Calculated properties

Measurements on Ca3BiN (Pm-3m) find a volume of 23.36 Å³/atom (diffraction). According to r2SCAN+rVV10, Ca3BiN [P63/mmc] has a cell volume per atom of 23.7 Å^3/atom.